Calculated properties

formula & space group & method & average volume per atom [A^3/atom] & observed \\
\hline
AlHf3N & Cmcm & PET-OMAD-S (machine-learned potential) & 16.4 & - \\
OsMnTa2 & P4/mmm & MACE-MPA-0 (machine-learned potential) & 15.1 & - \\
NpRh2Ge2 & I4/mmm & MACE-MPA-0 (machine-learned potential) & 17.8 & - \\
SnLaMg2Ge & I4mm & DFT (PBEsol) & 23.9 & - \\
VNb4Ta3Zr4N4 & I4mm & r2SCAN meta-GGA & 15.1 & - \\
Zn2ScBa & P4/mmm & r2SCAN meta-GGA & 24.6 & - \\
In2Ag6Au & C2/m & DFT (PBEsol) & 17.6 & - \\
TaSn2TiSe6S2 & Pm & rev-vdW-DF2 & 24.2 & - \\
Al6MoNb & C2/m & SevenNet-0 (machine-learned potential) & 15.6 & - \\
K2AgCoH6 & P-3m1 & HSE06 hybrid DFT & 14.2 & - \\
AlInZr2 & Pmmm & DFT (PBEsol) & 20.0 & - \\
CdMgTe2 & I-42d & r²SCAN+D3(BJ)+SOC & 33.9 & - \\
lanthanum scandate (LaScO3) & P21/m & r²SCAN+rVV10 & 15.7 & LaScO3 (Pnma): volume 13.31 Å³/atom (diffraction) \\
Ni5SiSeS & Cmcm & rev-vdW-DF2 & 13.6 & - \\
antimony oxysulfide (Sb2OS2) & C2/m & WC & 21.0 & Sb2OS2 (P-1): volume 21.36 Å³/atom (diffraction) \\
Cs5AuAs2 & R-3m & PET-OMAD-S (machine-learned potential) & 37.9 & - \\
TiHfTe2 & P-62m & r²SCAN+rVV10+SOC & 22.2 & - \\
Hg3Zn2STe4 & Cm & PET-OMat-S (machine-learned potential) & 32.0 & - \\
geikielite (magnesium titanate) & R-3 & rigid-ion Morse (force field) & 10.6 & volume 10.26 Å³/atom (diffraction) \\
YGaSe2 & R-3m & PET-OMat-S (machine-learned potential) & 26.9 & - \\
SrTl2O2 & R-3m & HSE06+D3 & 20.8 & - \\
AlZn2Cu5 & I4/mmm & r2SCAN meta-GGA & 12.3 & - \\
Hf5NbPd4Al6 & Amm2 & HSE06 hybrid DFT & 18.0 & - \\
V9W & P21/m & MACE-MPA-0 (machine-learned potential) & 13.6 & - \\
PrRh3B2 & P6/mmm & DFT (PBEsol) & 13.0 & volume 13.37 Å³/atom (diffraction) \\
Rh4YGe2 & P42/mnm & DFT (PBEsol) & 15.8 & - \\
BaInSnH & P3m1 & DFT (PBEsol) & 25.5 & - \\
Ni3Sn & Pmmn & DFT (PBEsol) & 12.4 & Ni3Sn (Fm-3m): volume 13.37 Å³/atom (diffraction) \\
TaTi2P & Cmcm & HSE06 hybrid DFT & 15.3 & - \\
SrCaCu2P2 & P-3m1 & r²SCAN+rVV10 & 19.2 & - \\
Ti2WO6 & P-31m & PET-OMat-S (machine-learned potential) & 11.1 & - \\
ZrTl2Cl4Br2 & C2/m & HSE06 hybrid DFT & 32.8 & - \\